DFT results

Q: What does DFT-PBE give for Mn2CoNi(110) surface in P4/mmm (4.0 Å slab)?
A: The workfunction is 4.38 eV.

Task: estimate the GFN1-xTB (tight binding) result for SiSn in F-43m.
Answer: speed of sound (longitudinal, polycrystalline) 4.641 km/s, polycrystalline shear wave velocity 2.320 km/s and Debye temperature Θ_D from the average sound velocity 256.9 K

Task: estimate the DFT-PBEsol result for neutral interstitial gold (Au_i) in AuIn2 in Fm-3m (supercell of 24 atoms).
Answer: average DOS within approximately ±0.4 eV of the Fermi level 0.312 states/eV per atom

Q: What does RPBE give for PdNiAu2(110) surface in P4/mmm (6.2 Å slab)?
A: The average DOS within approximately ±0.2 eV of the Fermi level is 1.294 states/eV per atom, the DOS spin polarization near E_F is -73.80 % and the largest single-site spin moment (m_max) is 0.704 μ_B.

Q: What does SevenNet-0 (machine-learned potential) give for LaNi2SiGe(110) surface in I4mm (6.2 Å slab)?
A: The surface energy per unit area is 1.06 J/m².

Q: What does DFT-r2SCAN give for SrPd2As2(100) surface in I4/mmm (8.7 Å slab)?
A: The theoretical band gap E_g is 0.00 eV.
Experiment gives bulk SrPd2As2 (ThCr2Si2 type, collapsed tetragonal, I4/mmm) a band gap of 0 eV (a metal, no gap).

Task: estimate the PBE0@PBE result for ordered In0.5Al0.5N(110) surface in I-42d (6.6 Å slab).
Answer: ionization potential (IP) 6.46 eV

Task: estimate the DFT-r2SCAN result for orthorhombic RuB2.
Answer: atomic volume 9.0 Å³/atom
When it is measured, the volume is 8.97 Å³/atom (diffraction).

Q: What does DFT-PBEsol give for lead replacing gallium (Pb_Ga) in chalcopyrite AgGaTe2 (substituted fraction x = 1/8) (remark: doubtful)?
A: The total spin magnetic moment of the cell is 0.495 μ_B and the largest single-site spin moment (m_max) is 0.041 μ_B.

Q: What does PBEsol+D3(BJ) give for B3 AlP(110) surface (7.7 Å slab)?
A: The conduction band minimum below the vacuum level is 4.67 eV.

Q: What does DFT (LDA) give for the (11-20) surface of ilmenite-type ZnGeO3 in R-3 (10.0 Å film) (remark: doubtful: it includes the strain energy of another functional's geometry)?
A: The surface energy per unit area is 1.51 J/m².

Task: estimate the AM05 result for TaNbO5(010) surface in Cm (9.6 Å slab).
Answer: theoretical band gap E_g 1.95 eV

Q: What does DFT-r2SCAN give for Ni3In2Bi2 in C2/m?
A: The a-axis lattice constant is 12.45 Å, the unit cell dimension b is 4.189 Å, the c is 5.412 Å, the ρ is 10.17 g/cm³, the avg. NN distance r_NN is 2.678 Å and the conventional unit-cell parameter β is 107.7 deg.

Q: What does DFT-PBEsol give for Na3Cl2Br(110) surface in I4/mmm (8.6 Å slab)?
A: The surface energy per unit area is 0.15 J/m².

Task: estimate the PBE+D3(BJ) result for VS2 in P6_3/mmc.
Answer: atomic volume 16.4 Å³/atom

Task: estimate the WC result for the (010) surface of CdHgZnTe3 in Imm2 (9.0 Å film).
Answer: theoretical band gap E_g 1.39 eV

Q: What does DFT (LDA) give for CoNi4Si5 in Cmmm (remark: doubtful: it includes the strain energy of another functional's geometry)?
A: The enthalpy of formation is -0.41 eV per atom.

Task: estimate the DFT-PBEsol result for HfTa2ZrNbC5(010) surface in Imm2 (6.8 Å slab).
Answer: average DOS within approximately ±0.2 eV of the Fermi level 0.217 states/eV per atom

Task: estimate the WC result for a neutral nickel vacancy defect (Vac_Ni) in Heusler TiNi2Al (relative to the pure elements, supercell of 32 atoms) (remark: doubtful: it includes the strain energy of another functional's geometry).
Answer: formation energy 1.37 eV

Q: What does PET-OMat-S (machine-learned potential) give for a neutral aluminum vacancy defect (Vac_Al) (6-fold site) in theta-Al2O3 (Al-rich limit, 30-atom supercell)?
A: The formation energy is 12.27 eV.

Q: What does DFT-r2SCAN give for Ti2Co3Al3(11-20) surface in R3m (6.9 Å slab) (remark: doubtful)?
A: The workfunction is 3.87 eV.

Task: estimate the PBE+D3(BJ) result for a free-standing 2D crystal of ZrTe2 in P-3m1 (3 monolayers).
Answer: workfunction 4.89 eV

Task: estimate the PBE+D3(BJ) result for a free-standing 2D crystal of 1T-SnSe2 in P-3m1 (5 monolayers).
Answer: conduction band minimum below the vacuum level 5.29 eV
Measurements on SnSe2 (P-3m1) find an electron affinity of 5.18 eV (n-type).

Task: estimate the MACE-MPA-0 (machine-learned potential) result for SiGe5 in I-4m2.
Answer: atomic volume 22.8 Å³/atom

Q: What does DFT-PBEsol give for Ga4TeSeS2 in Pm (remark: doubtful)?
A: The atomic volume is 25.5 Å³/atom.

Q: What does DFT-r2SCAN give for ordered Sc0.75Ga0.25N(100) surface in I4/mmm (6.7 Å slab)?
A: The theoretical band gap E_g is 1.39 eV.

Task: estimate the SevenNet-0 (machine-learned potential) result for ordered Ga1.5Al0.5O3 in R3.
Answer: enthalpy of formation -2.15 eV per atom

Q: What does SCAN give for Mg2CdPr in Fm-3m?
A: The total magnetic moment per atom is 0.65 μ_B/atom.

Q: What does DFT-r2SCAN give for Na2CdPb in F-43m?
A: The average DOS within approximately ±0.4 eV of the Fermi level is 0.139 states/eV per atom.

Task: estimate the DFT-PBE result for a neutral S-on-Sn antisite in Co3InSnS2 in R-3m (28-atom cell, from the pure elements) (remark: doubtful: it includes the strain energy of another functional's geometry).
Answer: formation energy 1.01 eV

Task: estimate the DFT-PBE result for the (100) surface of In2S2Se in C2 (9.9 Å film).
Answer: surface energy per unit area 0.25 J/m²

Task: estimate the PET-OMat-S (machine-learned potential) result for BiSb3Se3Te3 in Cm.
Answer: enthalpy of formation -0.22 eV per atom